First-principles data

crystal	symmetry	method	remark	result	lab value
MnP-type chromium monophosphide	-	LDA	-	volume 11.5 Å³/atom	volume 12.47 Å³/atom (diffraction)
PtK₂O₂	Immm	phonons at Γ and the response to a field (r²SCAN)	-	static permittivity, as AMSET was given it 7.9; polar phonon's effective energy 33 meV	-
NiCa₈	Fm3̄m	Meep, on r²SCAN	-	wire-grid extinction ratio at 193 nm 0.7 dB; wire-grid transmittance at 193 nm 13 %	-
Y4TiN4	I4/m	r²SCAN	the magnetic order is undecided	largest atomic moment 0.28 μB; magnetisation 0.00 T; size of the spin polarisation at Fermi level 0.00 %; lead of parallel spins over the best other order -2 meV per magnetic atom	-